DFT results

When Ge2COS (Cc, no. 9) (biaxial ε∥ = -0.75%, (001) plane) is calculated with MACE-MPA-0 (machine-learned potential), the energy relative to the unstrained cell is 0.591 meV/atom and the mean in-plane stress, positive in tension is -0.716 GPa.
When NaCl-type AgCl is calculated with PET-OMat-S (machine-learned potential), the volume is 22.0 Å³/atom. In experiments on it, the volume is 21.33 Å³/atom (diffraction).
When RuRhNiAl intermetallic (F-43m, no. 216) is calculated with PET-OMat-S (machine-learned potential), the lowest optical phonon at the zone centre (negative if imaginary) is 160.0 cm⁻¹.
We ran rSCAN on a sheet of ordered NiSe0.5Te0.5 (uniaxial strain εxx = -1.2%, x ∥ shortest lattice vector) and found that its density of states within about 0.2 eV of the Fermi level is 0.855 states/eV per atom.
When Hf2Au intermetallic (I4/mmm, no. 139) is calculated with PBE, the density of states within about 0.2 eV of the Fermi level is 0.363 states/eV per atom and the mean Fermi velocity is 4.848 10⁵ m/s.
When calcium zinc nitride (CaZn2N2) (P-3m1, no. 164) is calculated with PBE (remark: without LO-TO splitting), the top optical phonon is 430 cm-1.
We ran SevenNet-l3i5 (machine-learned potential) on Mg2SnPBr3 (P4/mmm, no. 123) and found that its energy of formation is -0.91 eV/atom.
When lead tin magnesium sulfide (PbSnMgS3) (I4mm, no. 107) is calculated with PET-OMAD-S (machine-learned potential), the volume is 22.8 Å³/atom.
When C15 ZrZn2 (Fd-3m, no. 227) is calculated with optB88-vdW (remark: doubtful: it includes the strain energy of another functional's geometry), the energy of formation is -0.27 eV/atom. Measurements on ZrZn2 (Fd-3m) find a formation enthalpy of -148 kJ/mol (298 K).
We ran GFN1-xTB (tight binding) on fluorite-type CoSi2 (Fm-3m, no. 225) and found that its volume is 13.7 Å³/atom. As measured, CoSi2 (Fm-3m) has a volume of 12.87 Å³/atom (diffraction).
When Ag3Cu4Al3 intermetallic (P3m1, no. 156) is calculated with PET-MAD-S 1.6 (machine-learned potential), the elastic constant C44 is 39.58 GPa, the Poisson's ratio (Hill average) is 0.325, the longitudinal speed of sound in a polycrystal is 4.661 km/s, the transverse speed of sound in a polycrystal is 2.376 km/s and the elastic Debye temperature is 325.2 K.
We ran PET-OMat-S+D3(BJ) (machine-learned potential) on indium gallium nitride (InGa2N3) (P3m1, no. 156) and found that its volume is 12.9 Å³/atom.
We ran MACE-MPA-0 (machine-learned potential) on MgPb intermetallic (Pmma, no. 51) (remark: doubtful; without LO-TO splitting) and found that its top optical phonon is 156 cm-1.
We ran LDA on ordered Hf0.5Zr0.5N (C2/m, no. 12) (-2.4% [010] uniaxial strain) and found that its calculated band gap is 0.00 eV.
We ran HSEsol on TiGeO4 (P-4m2, no. 115) and found that its calculated band gap is 3.50 eV.
When Ga2S2Se (Imm2) (+1.2% biaxial strain in the (100) plane) is calculated with HSE06@PBE, the calculated band gap is 1.34 eV.